DFT results

Formula  Symmetry  observed  Method  Eg (QSGW with vertex corrections) [eV]  Smallest direct gap in vertex-corrected quasiparticle self-consistent GW [eV]
Ga4GeSb2Se  I-42m  -  QSGW with the vertex  0.85  0.85
AlGeSe  R-3m  -  QSGW with the vertex  1.76  1.76
calcium fluoride CaF2  Fm-3m  band gap 11.6 eV (band edge from absorption shoulder above the 11.2 eV exciton peak, VUV optical spectroscopy), smallest direct gap 12.1 eV (far-UV reflectance)  QSGW with the vertex  12.72  13.01